## otavite (cadmium carbonate)
PBEsol results
compression modulus: 103 GPa
measured: bulk modulus 97 GPa (calcite structure, powder, 300 K, high-pressure energy-dispersive XRD)